compound  space group  system  theory  remark  result  measured
Co₂Ni₂Cu  -  (101̄0) slab, ca. 8 Å thick, in the ordered crystal's own setting  DFT (PBEsol)  -  calculated energy band gap 0.0 eV  -
Sc12InAl3  P4/mmm  Cd substituting for Al (site 2 of 2), 1 in 6  hybrid DFT (HSE06)  -  substitutional energy 0.5 eV  -
Cu3V2O8  P-1  -  hybrid DFT (HSE06)  -  a 5.104 Å; lattice parameter b 5.749 Å; unit cell dimension c 6.482 Å  a = 5.18 Å (X-ray diffraction, on the paper's own axes)
Pt3Al2  P63/mmc  (10-10) surface, 9.3 Å film  PET-OMat-S (machine-learned potential)  -  E_surf 1.5 J m⁻²  -
Ge3Se4  C2/m  (110) surface, 14.3 Å film  OFR2  -  electron work function 5.0 eV  -
CsAgSnCl₆  P312, #149  -  DFT (PBEsol)  doubtful  reciprocal of the direction-averaged inverse hole effective mass 5.052 m0  -
Cd₃S₂Se(101̄0) surface  P6₃mc, #186  thickness t = 3.6 Å  DFT (r2SCAN)  -  calculated energy band gap 2.2 eV  -
Cu2CdGeTe4  I-42m  Hg substituting for Cu, 1 in 8  DFT (PBEsol)  -  calculated electronic gap between occupied and empty levels 0.000 eV; calculated maximum gap around the Fermi energy 0.340 eV  -
A15 Cr₃Si  -  substitutional Nb on the Si site, on 1 of 8 sublattice sites  DFT (PBEsol)  -  electronic density of states near the Fermi level (within about 0.4 eV) 0.746 states/eV per atom  -
Fe₃As  Pm3̄m, #221  -  MS-B86bl  -  electronic density of states near the Fermi level (within about 0.2 eV) 0.641 states/eV per atom; Fermi velocity averaged over the Fermi surface 4.073 10⁵ m/s; spin polarization near E_F -14.84 %; largest local spin magnetic moment μ_spin 2.567 Bohr magnetons  -
Y4Co4Ga  C2/m  neutral Co vacancy (10-fold site), 27-atom cell  DFT (PBEsol)  -  average outward displacement of the defect's nearest neighbors 0.039 Å; maximum host-atom displacement 0.199 Å  -
Y3WO7  C2221  N substituting for O (site 2 of 5), 1 in 28  vdW-DF2  -  electronic density of states near the Fermi level (within about 0.4 eV) 0.268 states/eV per atom  -
Rh₂NiAl₃  P4/mmm, #123  neutral Al vacancy defect (14-fold site), 24-atom host supercell  hybrid DFT (HSE06)  -  electronic density of states near the Fermi level (within about 0.4 eV) 0.217 states/eV per atom  -
MgAl₂₃N₁₆As₈  P3m1, #156  -  PBEsol+D3(BJ)  -  electronic density of states near the Fermi level (within about 0.4 eV) 0.092 states/eV per atom  -
Co3NiAg2Al15  Cm  -  DFT (r2SCAN)  -  magnetization M 0.1 μB per atom  -
Mg8Au2Cu4AlGa  P2/m  -  DFT (PBEsol)  -  E_f -0.2 eV/atom  -
CaMnAsH(100) surface  P4/nmm, #129  thickness t = 7.6 Å  mBEEF  -  electronic density of states near the Fermi level (within about 0.2 eV) 0.373 states/eV per atom; spin polarization near E_F 19.94 %; largest local spin magnetic moment μ_spin 3.377 Bohr magnetons  -
Y5Bi4S  I4/m  (001) surface, 12.3 Å film  DFT (r2SCAN)  -  electronic density of states near the Fermi level (within about 0.2 eV) 0.248 states/eV per atom  -
rutile SnO₂  P4₂/mnm, #136  substitutional Na on the Sn site, x_Na = 25%  DFT (PBEsol)  -  net spin magnetisation per cell 3 Bohr magnetons; largest local spin magnetic moment μ_spin 0.693 Bohr magnetons  -
Cd₃ZnSe₃Te  R3m, #160  neutral Se antisite on the Te site, 32-atom simulation cell, with respect to the elemental phases  SCAN  doubtful: it includes the strain energy of another functional's geometry  energy of formation -0.5 eV  -
Pt2NiZn  I4/mmm  (100) surface, 3.9 Å film  AM05  doubtful: it includes the strain energy of another functional's geometry  E_surf 2.3 J m⁻²  -
NbW2SnS8  P3m1  neutral S vacancy (site 1 of 8), 36-atom cell, from the pure elements  mBEEF  doubtful: it includes the strain energy of another functional's geometry  energy of formation 3.5 eV  -
BaMnAs₂O₈  C2/m, #12  -  PET-OMat-S (machine-learned potential)  not the ground state; without LO-TO splitting  highest optical phonon frequency at Γ 862 cm-1  -
Co₄NiAg₃  Cmmm, #65  -  DFT (PBEsol)  -  magnetization M 0.9 μB per atom  -